| compound | space group | case | measured | functional | remark | result |
|---|---|---|---|---|---|---|
| tetragonal Mo$_{5}$Nb$_{3}$ | P4/mmm, #123 | - | - | PET-OMAD-S (machine-learned potential) | without LO-TO splitting | maximum zone-center phonon frequency (no LO-TO splitting) 254 cm⁻¹ |
| stannite-type InMn$_{2}$CuSe$_{4}$ | - | - | - | DFT-r2SCAN | - | average volume per atom 24.7 Å³ per atom |
| hexagonal Fe$_{2}$LaGe | P6$_{3}$/mmc, #194 | - | - | PET-OMat-S (machine-learned potential) | - | wavenumber of the lowest-lying optical phonon at the Brillouin zone centre (negative if imaginary) 42.31 cm⁻¹ |
| rhombohedral Co$_{3}$RhNb$_{2}$ | R-3m, #166 | - | - | DFT-r2SCAN | doubtful: the average over energy may be far from the value at the Fermi level itself, and can even change the other way | DOS near E$_{F}$ (about ±0.2 eV) 1.478 states/eV per atom |
| brannerite (Ti$_{2}$UO$_{6}$) | - | - | - | DFT-r2SCAN | - | magnetic moment 0.22 μ_B/atom |
| tetragonal SnPt$_{8}$ | I4/mmm, #139 | - | - | GFN1-xTB (tight binding) | - | average volume per atom 16.7 Å³ per atom |
| monoclinic AgKO$_{2}$ | C2/c, #15 | - | - | DFT-PBEsol | - | calculated lowest direct bandgap 1.571 eV |
| BaP2O4H4 | Ccce | +0.5% uniaxial strain along [001] | - | BLYP+D3(BJ) | doubtful: it relaxed to a cell whose proportions differ from the given one's by over 8% | calculated lowest direct bandgap 4.684 eV |
| ST12 Si | - | - | Si (Fd-3m): volume = 20.02 Å³/atom (298 K, diffraction) | optPBE-vdW | - | average volume per atom 18.7 Å³ per atom |
| orthorhombic AlPd$_{2}$Pt | Fmmm, #69 | - | - | DFT-r2SCAN | - | formation energy from the elements -0.68 eV atom⁻¹ |
| hexagonal BiIn$_{2}$Ni$_{3}$ | P6/mmm, #191 | ordering with P6/mmm symmetry, 33% of pairs unlike | - | DFT (LDA) | doubtful: it includes the strain energy of another functional's geometry | energy difference ΔE with respect to the P-6m2 ordered configuration 23.51 meV per atom |
| NbGeO4 | I-4 | - | - | DFT (LDA) | - | formation energy from the elements -2.14 eV atom⁻¹ |
| cubic SnCo$_{7}$ | Fm-3m, #225 | - | - | MACE-MPA-0 (machine-learned potential) | - | average volume per atom 12.0 Å³ per atom |
| trigonal Zn$_{3}$Pb$_{3}$Se$_{5}$Te | P3m1, #156 | - | - | DFT (LDA) | - | formation energy from the elements -0.33 eV atom⁻¹ |
| monoclinic MoCr$_{2}$WTi$_{2}$ | C2/m, #12 | - | - | DFT-PBEsol | - | average volume per atom 14.8 Å³ per atom |
| KSrP | P4/nmm | - | - | DD-RSH-CAM | - | calculated lowest direct bandgap 2.144 eV; 50th-percentile optical transition energy 4.572 eV |
| monoclinic Ga$_{4}$In$_{3}$N$_{6}$As | Cm, #8 | - | - | DFT-PBEsol | - | average volume per atom 14.4 Å³ per atom |
| orthorhombic ordered SnS$_{0.2}$Te$_{0.8}$ | Imm2, #44 | - | - | DFT-r2SCAN | - | distance from tin to the furthest atom in its first coordination sphere 3.682 Å |
| monoclinic Pt$_{3}$SnS$_{8}$ | C2/m, #12 | - | - | r2SCAN+rVV10 | - | average volume per atom 19.9 Å³ per atom |
| UHg2 | P6/mmm | +3.6% biaxial strain in the (0001) plane, other dimensions held | - | DFT-PBEsol | - | magnetic moment 1.12 μ_B/atom |
| LiMgBN2 | I-4m2 | - | - | DFT-r2SCAN | - | single-crystal elastic constant C13 67.62 GPa; single-crystal elastic constant C33 180.5 GPa; single-crystal elastic constant C44 10.60 GPa; isotropic Poisson ratio (VRH) 0.366; aggregate compressional wave velocity V$_{P}$ 8.082 km/s; transverse wave speed c$_{T}$ in a polycrystalline solid 3.719 km/s |
| rutile WO$_{2}$ | - | - | WO2 (P21/c): volume = 11.09 Å³/atom (diffraction) | DFT-PBEsol | - | average volume per atom 11.0 Å³ per atom |
| tetragonal Pt$_{5}$W | P4/mmm, #123 | - | - | DFT-r2SCAN | - | average volume per atom 15.4 Å³ per atom |
| orthorhombic RhFe | Pmma, #51 | - | - | DFT-PBEsol | not the ground state | nearest-neighbor distance averaged over all atoms 2.541 Å; cell parameter a 4.164 Å; lattice parameter b 2.633 Å; lattice parameter c 4.453 Å; average distance from the Fe site to its 12 nearest neighbors 2.580 Å |